Simulation summary

Calculations on the (010) surface of SrAgBi (space group Pnma) (9.9 Å film) with r2SCAN (remark: doubtful: it includes the strain energy of another functional's geometry) yield a surface energy of 0.65 J/m².
With MS-B86bl, we obtain for a neutral N interstitial in SrMg6Al2 (space group P4/mmm) (72-atom cell) a density of states within about 0.4 eV of the Fermi level of 0.436 states/eV per atom.
With BEEF-vdW, we obtain for Zr substituting for Nb in monoclinic gadolinium orthoniobate (space group #15) (1/4 substitution) a net spin moment of the cell of 27 μB and a largest spin moment on one atom of 6.753 μB.
With r2SCAN, we obtain for FeCo2SiGe (space group Pmma) a magnetic moment of 0.64 μB per atom.
With HSE06, we obtain for Co substituting for Ir in hexagonal IrAl₃ (space group #194) (12.5% Co substitution) a density of states within about 0.4 eV of the Fermi level of 0.172 states/eV per atom.
Calculations on the tetragonal yttrium orthoniobate (101) surface (space group #88) (4.7 Å thin film) with HSE12s yield an ionization energy of 6.95 eV.
Calculations on the orthorhombic LaNi₃Zn₂ (110) surface (space group #63) (18.4 Å thin film) with vdW-DF3-opt2 (remark: doubtful: it includes the strain energy of another functional's geometry) yield a surface energy of 1.45 J/m².
With HSE12s, we obtain for the cubic MnGa₁₂ (001) surface (space group #204) (11.2 Å thin film) a magnetic moment of 0.26 μB per atom.
With r2SCAN+SOC, we obtain for neutral interstitial C in trigonal Ba₂Rh (space group #164) (36-atom supercell) a density of states within about 0.4 eV of the Fermi level of 0.584 states/eV per atom.
With r2SCAN, we obtain for a (110) film of Ru2CoCuAl4 (about 8 Å thick, with Ni for the outermost Al) (remark: doubtful) a work function of 4.83 eV.
With r2SCAN, we obtain for the orthorhombic In₄GaAs₄Sb (010) surface (space group #44) (8.6 Å thin film) an electron affinity of 3.97 eV.
With optB88-vdW, we obtain for the (010) surface of Pb4SnSSe4 (space group C2/m) (8.5 Å film) a calculated smallest direct gap of 1.057 eV.
With HSEsol, we obtain for orthorhombic Nb₃TaC₃ (space group #63) a calculated band gap of 0.00 eV.
With rev-vdW-DF2, we obtain for Bi substituting for Ta in TaVN (space group P3m1) (1 in 9) a density of states within about 0.4 eV of the Fermi level of 0.638 states/eV per atom.
Calculations on Pd substituting for Co in orthorhombic CoAg₄Al₃ (space group #25) (1/4 substitution) with PBEsol yield a lattice constant a of 2.959 Å, a lattice constant b of 7.158 Å, a lattice constant c of 5.789 Å, a mean distance from the doped site to its 4 nearest neighbours of 2.536 Å and a change in volume per atom of 1.071 %.
Calculations on tetragonal Ti₄VIr₃ (space group #139) with PET-OMat-S (machine-learned potential) yield a lowest optical phonon at the zone centre (negative if imaginary) of 120.0 cm⁻¹.
As measured, SnTaO3 (Pm-3m) has a volume of 11.68 Å³/atom (diffraction). Calculations on monoclinic SnTaO₃ (space group #5) with r2SCAN+D3(BJ)-ATM yield a volume of 16.5 Å³ per atom.
Calculations on a neutral Se-on-Te antisite (site 3 of 3) in monoclinic WMo₃Se₅Te₃ (space group #6) (relative to the pure elements, supercell of 24 atoms) with r2SCAN (remark: doubtful: it includes the strain energy of another functional's geometry) yield a formation energy of -0.79 eV.
With r2SCAN, we obtain for cubic Cs₂TlMnCl₆ (space group #225) a lattice constant a of 10.69 Å, a density of 4.008 g/cm³, a mean distance to the nearest neighbour of 2.745 Å and a shortest distance between two atoms of 2.421 Å.
With HSE06, we obtain for Ca3MgTi4O12 (space group Pm) a density of 4.024 g/cm³, a mean distance to the nearest neighbour of 1.964 Å, a lattice constant a of 5.300 Å, a lattice constant b of 7.580 Å, a lattice constant c of 5.425 Å and a β of the conventional cell of 91.21 °.
Calculations on S substituting for O (site 4 of 4) in monoclinic Ba₂ZnSi₂O₇ (space group #15) (1/14 substitution) with r2SCAN-L (remark: doubtful: it includes the strain energy of another functional's geometry) yield a substitution energy of 3.11 eV.
With r2SCAN, we obtain for Ga substituting for Hf in Heusler HfNi₂Al (1/8 substitution) a lattice constant a of 6.012 Å, a mean distance from the doped site to its 8 nearest neighbours of 2.499 Å and a change in volume per atom of -1.504 %.
With PET-OMat-S (machine-learned potential), we obtain for a neutral missing Pb atom (site 2 of 6) in triclinic Pb₆SnS₃Se₄ (space group #1) (relative to the pure elements, supercell of 28 atoms) a formation energy of 1.44 eV.
Calculations on a neutral missing Ba atom in monoclinic Ba₂LaZrO₆ (space group #12) (relative to the pure elements, supercell of 30 atoms) with PET-MAD-S 1.6 (machine-learned potential) (remark: doubtful: the cells may differ in a second way, such as a distortion that only some of them made, so their differences needn't come from the stated change) yield a formation energy of 7.93 eV.